Na2Ca2(CO3)3 (Amm2); r2SCAN; mean atomic volume: 12.0 Å3/atom [measured: volume 12.12 Å³/atom (diffraction)]